Computed values

[HSEsol] Ag2GeSTe2 in #36, (100) surface, 6.5 Å slab: calculated smallest direct gap = 1.767 eV
[evGW0@PBEsol] alpha-magnesium dichloride in #166: calculated smallest direct gap = 8.362 eV; vs measured: band gap 9.2 eV
[r2SCAN meta-GGA] SrIn2SnO6, (11-20) film, with a thickness of about 11 Å, orientation given in the ordered crystal's own axes: calculated smallest direct gap = 2.375 eV
[sX-LDA] lithium magnesium nitride (LiMgN) in #216, (110) surface, 7.0 Å slab: calculated smallest direct gap = 1.857 eV; vs measured: bulk LiMgN (alloy, Fm-3m): band gap 3.2 eV (photoacoustic spectroscopy)